First-principles data

## SrS₂ in I4/mcm
HSE06 results
calculated lowest direct bandgap: 3.04 eV

## AgMg₂InTe₄ in I4̄2m
HSE06 results
calculated lowest direct bandgap: 2.01 eV
calculated band gap in the presence of spin-orbit coupling: 1.75 eV

## zinc-blende AlAs
HSE06 results
calculated lowest direct bandgap: 2.87 eV
experiment: smallest direct gap = 3.0 eV (zincblende)

## chalcopyrite AgInS₂ in I4̄2d
r²SCAN+rVV10 results
calculated lowest direct bandgap: 0.79 eV
experiment: band gap = 1.87 eV (300 K)

## MnTi3Se6 in R-3
HSE06 results
calculated lowest direct bandgap: 0.85 eV

## antifluorite Na₂O, without spin polarization
r²SCAN+U results
calculated lowest direct bandgap: 2.62 eV

## P₄N₄F₈ in P2₁/c
HSE06 results
calculated lowest direct bandgap: 7.37 eV

## Y₃TcO₇ in Amm2
HSE06 results
calculated lowest direct bandgap: 1.91 eV